Calculated properties

formula & symmetry & case & theory & remark & result & observed \\
\hline
cotunnite hafnium oxide & Pnma, No. 62 & hafnium-site indium (In_Hf), 1 in 8 & r2SCAN+rVV10 & doubtful: it includes the strain energy of another functional's geometry & substitution energy 8.13 eV & - \\
YInO₃ (yttrium indium oxide) & P6₃cm, No. 185 & indium-site iron (Fe_In), 1 in 6 & r2SCAN+rVV10 & - & calculated widest band gap in the vicinity of the Fermi level 1.827 eV; calculated energy gap between occupied and unoccupied states 1.827 eV & undoped YInO3 (P63cm): band gap = 3.8 eV (powder, diffuse reflectance edge) \\
CuInTe2 & Pmn21 & Cd substituting for Cu, 1 in 8 & rev-vdW-DF2 & doubtful: it includes the strain energy of another functional's geometry & substitution energy -0.17 eV & - \\
Zr2AgS4 & I41/amd & neutral S vacancy, 28-atom cell, from the pure elements & DFT-r2SCAN & - & E_form 3.42 eV & - \\
Fe2NiGa & I4/mmm & (100) surface, 5.2 Å film & DFT-HSE06 & doubtful: it includes the strain energy of another functional's geometry & γ_surf 1.76 J/m2 & - \\
SnZrS₃Se & Cm, No. 8 & neutral zirconium vacancy (V_Zr), 36-atom cell & r2SCAN+D3(BJ) & - & average outward breathing displacement of the defect's nearest neighbours -0.365 Å; max. displacement of host atoms 1.042 Å & - \\
Ni₄Co₂FeMn & P4mm, No. 99 & neutral iron-on-manganese antisite defect (Fe_Mn), 32-atom cell & DFT-r2SCAN & - & mean density of states in a window of roughly ±0.4 eV centred on E_F 0.696 states/eV per atom; spin polarization ratio near the Fermi energy -56.31 %; total magnetic moment per cell 49.91 μ_B; largest local magnetic moment (spin contribution) 3.577 μ_B & - \\
CaS₂O₆ & R3, No. 146 & - & rVV10 & - & lowest Γ-point phonon frequency excluding acoustic modes (imaginary reported as negative) 92.48 1/cm & - \\
Mo₂VCsO₈ & - & (10-10)-cut slab, about 15 Å thick, with W for the outermost Mo & DFT-PBEsol & - & largest local magnetic moment (spin contribution) 1.199 μ_B & - \\
AlPd₂Sr & Pmmn, No. 59 & (100) surface, 8.6 Å film & HSE03 & doubtful: it includes the strain energy of another functional's geometry & γ_surf 1.00 J/m2 & - \\
BaAuSn3 & I4mm & (100) surface, 7.5 Å film & DFT-PBEsol & - & γ_surf 0.57 J/m2 & - \\
Al₃Co & Cmcm, No. 63 & neutral aluminum vacancy (V_Al) (12-fold site), 24-atom cell, Co-rich & DFT-HSE06 & doubtful: it includes the strain energy of another functional's geometry & E_form 0.60 eV & - \\
NbTa₂ & - & (10-10)-cut slab, about 12 Å thick ({211} on the underlying cubic axes) & DFT-PBEsol & - & mean density of states in a window of roughly ±0.2 eV centred on E_F 1.458 states/eV per atom & - \\
CuNiCo₂ & R3m, No. 160 & - & DFT-r2SCAN & doubtful: it includes the strain energy of another functional's geometry & E_form 0.04 eV/atom & - \\
Au₆RuHf₂ & C2/m, No. 12 & (001) surface, 6.2 Å film & r2SCAN+SOC & doubtful: it includes the strain energy of another functional's geometry & γ_surf 1.63 J/m2 & - \\
La2IrPd & Amm2 & - & PET-MAD-S 1.6 (machine-learned potential) & - & Hill shear modulus 18.24 GPa; polycrystalline Young's modulus (Hill) 50.46 GPa; ν_VRH 0.383; longitudinal wave velocity of the polycrystalline aggregate 3.117 km/s; shear sound speed (polycrystalline) 1.356 km/s; Debye temperature from elastic wave velocities 157.8 K & - \\
ordered In₀.₅Ga₀.₅Se & P-6m2, No. 187 & gallium-site lead (Pb_Ga) (next to 1 In and 3 Se), 1 in 12 & r2SCAN+D3(BJ) & - & a-axis lattice constant 3.916 Å; lattice constant c 33.00 Å; average nearest-neighbor distance at the 4-coordinate dopant site 2.862 Å; relative variation of the volume per atom 1.674 % & - \\
VTiHfSe₆ & Cm, No. 8 & - & DFT-r2SCAN & - & mean density of states in a window of roughly ±0.2 eV centred on E_F 0.390 states/eV per atom; spin polarization ratio near the Fermi energy 61.35 %; largest local magnetic moment (spin contribution) 1.464 μ_B & - \\
Al₅IrFe₄ & P4/mmm, No. 123 & - & DFT-PBEsol & - & K_0 201 GPa & - \\
ZnRu₃Mn₃P₄ & P-6m2, No. 187 & phosphorus-site boron (B_P) (9-fold site), 1 in 12 & DFT-PBEsol & - & mean density of states in a window of roughly ±0.4 eV centred on E_F 0.709 states/eV per atom; spin polarization ratio near the Fermi energy -0.65 %; total magnetic moment per cell 14.07 μ_B; largest local magnetic moment (spin contribution) 1.722 μ_B & - \\
Ga₂Te₃ (gallium(III) telluride) & I4₁md, No. 109 & gallium-site titanium (Ti_Ga), 1 in 12 & r2SCAN+D3(BJ)-ATM & doubtful: it includes the strain energy of another functional's geometry & substitution energy -0.01 eV & - \\
SrCaCu2F8 & I-4 & neutral Li interstitial, 24-atom cell & DFT-HSE06 & doubtful & calculated widest band gap in the vicinity of the Fermi level 3.056 eV & - \\
BaAg2SiSTe3 & P1 & neutral S-on-Te antisite (site 2 of 3), 32-atom cell, from the pure elements & DFT-r2SCAN & doubtful: it includes the strain energy of another functional's geometry & E_form -0.75 eV & - \\
TiSi2NbC4 & P3m1 & neutral Ti vacancy, 32-atom cell & DFT-r2SCAN & - & average outward breathing displacement of the defect's nearest neighbours 0.132 Å; max. displacement of host atoms 0.137 Å & - \\
Ru & R-3m & (0001) surface, 17.1 Å film & DFT-PBEsol & - & mean density of states in a window of roughly ±0.2 eV centred on E_F 0.984 states/eV per atom & - \\
Rb2NaHgF6 & I4/m & Cs substituting for Rb, 25% Cs & TASK & doubtful: the average over energy may be far from the value at the Fermi level itself, and can even change the other way & mean density of states in a window of roughly ±0.4 eV centred on E_F 0.528 states/eV per atom & - \\
PtPd & P-6m2 & (11-20) surface, 9.5 Å film & DFT-r2SCAN & doubtful & mean density of states in a window of roughly ±0.2 eV centred on E_F 1.840 states/eV per atom & - \\
ordered CsCl₀.₇₅Br₀.₂₅ & I4/mmm, No. 139 & (100) surface, 10.5 Å film & MACE-MPA-0 (machine-learned potential) & - & γ_surf 0.12 J/m2 & - \\
InPt₂Ba & R-3m, No. 166 & (11-20) surface, 4.6 Å film & AM05 & - & workfunction 3.37 eV & - \\
Ru₄WV₅ & P4/mmm, No. 123 & - & DFT-PBEsol & - & elastic stiffness coefficient c33 412.0 GPa; elastic stiffness coefficient c44 105.7 GPa; ν_VRH 0.334; longitudinal wave velocity of the polycrystalline aggregate 6.236 km/s; shear sound speed (polycrystalline) 3.115 km/s; Debye temperature from elastic wave velocities 438.8 K & - \\
V₂CS & R-3m, No. 166 & (11-20) surface, 6.1 Å film & SevenNet-l3i5 (machine-learned potential) & - & γ_surf 1.82 J/m2 & - \\
PtY₅S₄ & I4/mmm, No. 139 & (100) surface, 3.9 Å film & DFT-r2SCAN & - & workfunction 3.03 eV & - \\